SrYCuS3 (space group P2_1/m, no. 11), (010) surface plane, thickness t = 5.8 Å by HISS => calculated smallest direct gap 2.518 eV
LaAuO3 (space group P21/m), (100) surface, 11.4 Å film by HSEsol => calculated smallest direct gap 3.294 eV
RaAg2SnS4 (space group I222, no. 23) by HSE12s => calculated smallest direct gap 2.340 eV, hole mass (harmonic mean over directions) 0.488 m_e
Sn4GeTe5 (space group R-3m, no. 166), (11-20) surface plane, thickness t = 4.4 Å by HISS => calculated smallest direct gap 1.104 eV
W2Se3Te (space group P2/m), sheet, 1 layer by sX-LDA => calculated smallest direct gap 1.628 eV
RbK2NbO4 (space group I-42m) by DFT-HSE06 => calculated smallest direct gap 5.163 eV
In5GaP6 (space group C2, no. 5), (100) surface plane, thickness t = 12.3 Å by HISS => calculated smallest direct gap 2.218 eV
InGa5Te3Se3 (space group Cm) by rVV10 => calculated smallest direct gap 0.428 eV
CaBe2N2 (space group I4/mcm, no. 140), (100) surface plane, thickness t = 8.3 Å by DFT-HSE06 => calculated smallest direct gap 3.028 eV
SrW2O6 (space group C2/m, no. 12), (010) surface plane, thickness t = 8.8 Å by v2-sregTM => calculated smallest direct gap 1.896 eV
LiYI4 (space group P2/m, no. 10), sheet, 2-layer by HSE06+D3 => calculated smallest direct gap 3.273 eV
MgZn2WN4 (space group I-42m) by HISS => calculated smallest direct gap 4.235 eV
InSbSe3 (space group Cmc21), sheet, 2 layers by HISS => calculated smallest direct gap 1.604 eV, hole mass (harmonic mean over directions) 0.311 m_e [expt.: bulk InSbSe3 (Pnma): band gap = 0.92 eV (optical measurement)]
BaMg2P2O8 (space group P-3, no. 147) by DFT-HSE06 => calculated smallest direct gap 6.649 eV
MgF2, (110) film, about 10 Å thick by GW (G0W0@PBEsol) (remark: doubtful) => calculated smallest direct gap 10.80 eV
Mg5SSe4 (space group Immm, no. 71), (010) surface plane, thickness t = 8.1 Å by rVV10 => calculated smallest direct gap 2.047 eV